According to DD-PBE0, orthorhombic BN (boron nitride) [Fmm2, no. 42] (+2% biaxial strain parallel to (010), zero out-of-plane strain) has a computed direct band gap of 6.386 eV. Experimentally, BN (hexagonal (layered), P63/mmc) has a smallest direct gap of 6.42 eV (film, 300 K, photocurrent excitation spectroscopy).